Ge₄ZrNbTi₂O₁₆ (I222, No. 23) was studied in DFT-PBEsol, where its calculated band gap Eg equals 0.0 eV.
the (110) L10 FeNi surface (P4/mmm, No. 123) (5.2 Å thick layer) was studied in DFT-PBE (remark: doubtful: it includes the strain energy of another functional's geometry), where its surface energy σ equals 2.6 J/m^2.
Al₄GaP₅ (R3m, No. 160) was studied in DFT-HSE06, where its calculated band gap Eg equals 2.3 eV.
Within DFT-PBEsol, a neutral arsenic interstitial in Al₄Sb₃As (P-43m, No. 215) (32 atoms per supercell, pure elements as reference) is found to have an E_f of 2.2 eV.
Within Stillinger-Weber (force field), the (110) ZnTe surface (F-43m, No. 216) (10.9 Å thick layer) is found to have a surface energy σ of 0.7 J/m^2. As measured, it has a surface energy of 0.56 J/m² ((110) face, fracture energy, fracture experiments).
Within BLYP, the (11-20) surface of ZrWN2 (P-6m2) (5.5 Å film) is found to have an E_vac − EF of 3.0 eV.
Within HSE06@PBE, the (100) Te₈Se surface (C2, No. 5) (3.7 Å thick layer) is found to have a CBM depth below vacuum of 3.7 eV.
TiP-type ZrAs was studied in MACE-MPA-0 (machine-learned potential), where its cell volume per atom equals 21 Å³/atom. In the lab, it shows a volume of 20.16 Å³/atom (diffraction).
A chlorine-on-selenium substitution (next to 2 Hg and 2 Zn) in HgZn₂MgSe₄ (Pmm2, No. 25) (1/16 substitution) was studied in DFT-PBE, where its calculated maximum bandgap in the neighbourhood of the Fermi energy equals 0.797 eV and its calculated electronic gap between occupied and empty levels equals 0.000 eV.
In₃PAs₂ (P3m1, No. 156) was studied in DFT-PBE, where its formation energy from the elements equals -0.2 eV atom⁻¹.
Within CHGNet 0.3.0 (machine-learned potential), MoFe2B4 (Immm) is found to have a cell volume per atom of 8 Å³/atom. In the lab, MoFe2B4 (Immm) shows a volume of 8.47 Å³/atom (diffraction).
A thin film exposing the (110) face of ZnMgO₂ (t_film ≈ 8 Å, surface ∥ parent {100}_cubic) was studied in HSE06@PBE, where its calculated minimum direct band gap equals 4.279 eV.
The (11-20) surface of CdZnTe2 (R3m) (6.8 Å film) was studied in DFT-PBE, where its CBM depth below vacuum equals 3.7 eV.
Within DFT-PBEsol, the (100) MoWN₂ surface (Imm2, No. 44) (5.7 Å thick layer) (remark: doubtful: it includes the strain energy of another functional's geometry) is found to have a surface energy σ of 2.3 J/m^2.
An atomically thin sheet of SnVS₂Se₂ (C2/m, No. 12) (2 monolayers) was studied in DFT (LDA), where its magnetic moment per atom equals 0.1 μB/atom.
P substituting for C (site 2 of 7) in HfTa4Nb2C7 (R3m) (14.3% P) was studied in DFT-r2SCAN, where its D(E) averaged from about 0.4 eV below to about 0.4 eV above EF equals 0.361 states/eV per atom.
A thin film exposing the (110) face of CdMg (thickness ~8 Å, Pb replacing the outermost Cd atoms) was studied in DFT-PBEsol, where its D(E) averaged from about 0.2 eV below to about 0.2 eV above EF equals 0.335 states/eV per atom.
Within PET-OMAD-S (machine-learned potential), In₄HgZnS₈ (F-43m, No. 216) is found to have a formation energy from the elements of -0.6 eV atom⁻¹.
A neutral sulfur vacancy defect (site 1 of 4) in Sb₄S₄BrI₃ (Pm, No. 6) (24 atoms per supercell, pure elements as reference) was studied in DFT (LDA) (remark: doubtful: it includes the strain energy of another functional's geometry), where its E_f equals 1.5 eV.
the (110) TiCo surface (Pm-3m, No. 221) (12.5 Å thick layer) was studied in DFT-PBEsol (remark: doubtful), where its D(E) averaged from about 0.2 eV below to about 0.2 eV above EF equals 0.969 states/eV per atom.
An atomically thin sheet of Ga₂SeS was studied in DFT-PBE, where its unit-cell edge length a equals 3.731 Å and its distance between the outermost atomic planes equals 4.750 Å.
Within DFT-r2SCAN, a neutral titanium-on-molybdenum antisite defect (site 1 of 3) in Mo₇TiN₈ (P3m1, No. 156) (32 atoms per supercell, pure elements as reference) is found to have an E_f of -2.5 eV.
A thin film exposing the (110) face of CoHf (thickness ~9 Å, Fe replacing the outermost Hf atoms) was studied in DFT-PBEsol, where its magnetic moment per atom equals 1.2 μB/atom.
ZnHg₃Se₂TeS (Pm, No. 6) was studied in DFT (LDA), where its ΔH_mix relative to Hg₃ZnSe₂Te₂ (Pm) and Hg₃ZnSe₂S₂ (Pm) equals 18.76 meV per atom.